[r2SCAN] cubic LiAgAl6 (Fm-3m, no. 225), (211) slab: surface formation energy = 0.9 J m⁻²
[r2SCAN] trigonal Ca3LaH9 (P-3m1, no. 164): ε∞ (r2SCAN) = 4.61
[r2SCAN] CoSn-type RhPb: formation energy per atom = -0.1 eV/atom [experimental value: formation enthalpy = -33 kJ/mol (high-temperature direct synthesis calorimetry)]
[r2SCAN] Zr5Sb3O (Pnma): average volume per atom = 21 A^3/atom
[r2SCAN] hexagonal Mn2Ni3Si (P6_3/mmc, no. 194), (10-13) slab: surface formation energy = 2.2 J m⁻²
[r²SCAN+rVV10] orthorhombic Ra5Hg3Sb (Cmmm, no. 65): E_exfol = 37.6 meV/Å², exfoliation energy without dispersion correction = 28.2 meV/Å²
[HSE06] orthorhombic Sc7HfV7O28(CO4) (Fmm2, no. 42): average volume per atom = 11 A^3/atom
[r2SCAN] orthorhombic ScNi4Ge (Cmmm, no. 65): total magnetic moment per atom = 0.0 μ_B/atom
[r2SCAN] LaNiSn3 (Cmmm): mass density = 7.53 g/cc, decomposition energy (negative if stable) = -26 meV per atom, cohesive energy of the solid = 4.26 eV/atom, D(EF) = 0.31 per eV per atom
[HSE06] trigonal Al4V2O9 (P-3c1, no. 165): calculated min. direct gap = 2.62 eV, mass density = 4.34 g/cc, decomposition energy (negative if stable) = 32 meV per atom
[r2SCAN] orthorhombic Y3Pd (Pnma, no. 62), (110) slab: surface formation energy = 1.1 J m⁻²
[r²SCAN+rVV10] monoclinic tin niobate (C2/c, no. 15): total magnetic moment per atom = 0.0 μ_B/atom